| Compound | Symmetry | Case | Method | Remark | Result | measured |
|---|---|---|---|---|---|---|
| TiNbN2 | P4/mmm, No. 123 | -1% uniaxial strain along [110] | PBEsol | - | density of states within about 0.2 eV of the Fermi level 0.443 states/eV per atom; mean Fermi velocity 8.202 10⁵ m/s | - |
| CdHgAsCl | P3m1 | at 0.5 GPa | optB86b-vdW | - | density of states within about 0.2 eV of the Fermi level 0.173 states/eV per atom | - |
| ordered HfGa0.5Al0.5 | Cmmm, No. 65 | +1% biaxial strain in the (010) plane | LDA | - | density of states within about 0.2 eV of the Fermi level 0.698 states/eV per atom; energy relative to the unstrained cell 1.780 meV/atom; mean in-plane stress, positive in tension 1.751 GPa | - |
| GaHg | P213, No. 198 | on the lattice of AgHg | PBEsol | - | density of states within about 0.2 eV of the Fermi level 0.411 states/eV per atom | - |
| B2 CuZr | - | -1.5% biaxial strain in the (111) plane | PBE | - | density of states within about 0.2 eV of the Fermi level 1.400 states/eV per atom; mean Fermi velocity 2.882 10⁵ m/s; energy relative to the unstrained cell 4.788 meV/atom; mean in-plane stress, positive in tension -2.754 GPa | - |
| TiPtSi2 | Pmn21, No. 31 | -0.75% biaxial strain in the (001) plane | PBEsol | - | density of states within about 0.2 eV of the Fermi level 0.433 states/eV per atom | - |
| TaWRu | P3m1, No. 156 | - | PBE | - | density of states within about 0.2 eV of the Fermi level 0.978 states/eV per atom; mean Fermi velocity 4.367 10⁵ m/s | - |
| ordered Rb0.5K0.5Cu | Fm-3m, No. 225 | at 2 GPa | AM05 | - | density of states within about 0.2 eV of the Fermi level 0.119 states/eV per atom | - |
| Si4GeC3 | P-43m | - | PBEsol | doubtful | density of states within about 0.2 eV of the Fermi level 0.124 states/eV per atom | - |
| CaNbO3 | Pm-3m | on the lattice of CaTiO3 | PBE | - | density of states within about 0.2 eV of the Fermi level 0.206 states/eV per atom | - |
| TaMoSe4 | P-6m2 | +2.4% biaxial strain in the (0001) plane | rev-vdW-DF2 | - | density of states within about 0.2 eV of the Fermi level 0.450 states/eV per atom; energy relative to the unstrained cell 14.78 meV/atom; mean in-plane stress, positive in tension 4.571 GPa | - |
| rock-salt HfN | Fm-3m | - | PBE | - | density of states within about 0.2 eV of the Fermi level 0.303 states/eV per atom; mean Fermi velocity 10.94 10⁵ m/s; shear modulus (Hill average) 161.1 GPa; Young's modulus (Hill average) 402.8 GPa; elastic constant C11 581.9 GPa; elastic constant C12 112.8 GPa | shear modulus = 202 GPa (cubic), Young's modulus = 411 GPa (rock salt), C11 = 679 GPa (295 K, neutron scattering), C12 = 119 GPa (rock salt) |
| ordered GaP0.5Sb0.5 | R3m, No. 160 | -3% biaxial strain in the (0001) plane | r2SCAN | - | density of states within about 0.2 eV of the Fermi level 0.017 states/eV per atom; energy relative to the unstrained cell 22.12 meV/atom; mean in-plane stress, positive in tension -4.985 GPa | - |
| MoC (molybdenum monocarbide) | F-43m, No. 216 | - | r2SCAN | - | density of states within about 0.2 eV of the Fermi level 0.612 states/eV per atom; mean Fermi velocity 3.781 10⁵ m/s | - |
| ordered Si0.5Ge0.5 | I-4m2, No. 119 | on the lattice of SiSn | PBE | - | density of states within about 0.2 eV of the Fermi level 0.487 states/eV per atom | - |
| IrPt3Al4 | Pm, No. 6 | - | PBE+SOC | - | density of states within about 0.2 eV of the Fermi level 0.342 states/eV per atom | - |
| ZrSnSe4 | P2/m | at 4 GPa | LDA | - | density of states within about 0.2 eV of the Fermi level 0.240 states/eV per atom | - |
| Ba2Mn3As2O2 | I-4m2, No. 119 | - | PBE | - | density of states within about 0.2 eV of the Fermi level 0.374 states/eV per atom; largest spin moment on one atom 3.878 μB | - |
| Co2RuSi | Fm-3m, No. 225 | on the lattice of Co2MnSi | WC | - | density of states within about 0.2 eV of the Fermi level 1.419 states/eV per atom; mean Fermi velocity 1.981 10⁵ m/s; spin polarisation near the Fermi level -57.05 %; largest spin moment on one atom 1.183 μB | - |
| ZrNiCu | P-62m, No. 189 | +0.75% uniaxial strain along [1-100] | PBE | - | density of states within about 0.2 eV of the Fermi level 0.741 states/eV per atom; energy relative to the unstrained cell 0.224 meV/atom; uniaxial stress, positive in tension 0.670 GPa | - |
| 1T-niobium(IV) sulfide | P-3m1, No. 164 | - | rVV10 | - | density of states within about 0.2 eV of the Fermi level 0.639 states/eV per atom; mean Fermi velocity 4.192 10⁵ m/s | - |
| NiFeSb | F-43m, No. 216 | - | LDA | not the ground state | density of states within about 0.2 eV of the Fermi level 1.788 states/eV per atom; mean Fermi velocity 1.772 10⁵ m/s; spin polarisation near the Fermi level -78.95 %; largest spin moment on one atom 3.038 μB | - |
| Li2ZrMoO4 | P-6m2, No. 187 | +1.5% biaxial strain in the (0001) plane | PBEsol | - | density of states within about 0.2 eV of the Fermi level 0.687 states/eV per atom; energy relative to the unstrained cell 4.009 meV/atom | - |
| orthorhombic platinum monosilicide | Pnma, No. 62 | at 1.5 GPa | PBEsol | - | density of states within about 0.2 eV of the Fermi level 0.230 states/eV per atom | - |
| HfPdSi4 | Amm2, No. 38 | at 4 GPa | PBE | - | density of states within about 0.2 eV of the Fermi level 0.487 states/eV per atom | - |
| Sn2SeTe | - | sheet, on the lattice of Ge2SeTe | rev-vdW-DF2 | - | density of states within about 0.2 eV of the Fermi level 0.248 states/eV per atom | - |
| AuAlO2 | R-3m | - | PBE | doubtful | density of states within about 0.2 eV of the Fermi level 0.059 states/eV per atom | - |
| WS2 | P-3m1 | - | r2SCAN | - | density of states within about 0.2 eV of the Fermi level 0.372 states/eV per atom | - |
| B2 W0.5Mo0.5 | - | - | optB88-vdW | - | density of states within about 0.2 eV of the Fermi level 0.535 states/eV per atom | - |
| MgAgSb | F-43m | -1.2% biaxial strain in the (001) plane | PBE | - | density of states within about 0.2 eV of the Fermi level 0.161 states/eV per atom; mean Fermi velocity 7.075 10⁵ m/s | - |
| Hf3MoN2 | Amm2, No. 38 | +1.2% uniaxial strain along [001] | PBE | - | density of states within about 0.2 eV of the Fermi level 0.506 states/eV per atom; energy relative to the unstrained cell 2.061 meV/atom; uniaxial stress, positive in tension 4.004 GPa | - |
| TiTaRuCo5 | Pmm2, No. 25 | +2% biaxial strain in the (100) plane, other dimensions held | r2SCAN | - | density of states within about 0.2 eV of the Fermi level 1.003 states/eV per atom; energy relative to the unstrained cell 15.69 meV/atom; mean in-plane stress, positive in tension 10.41 GPa | - |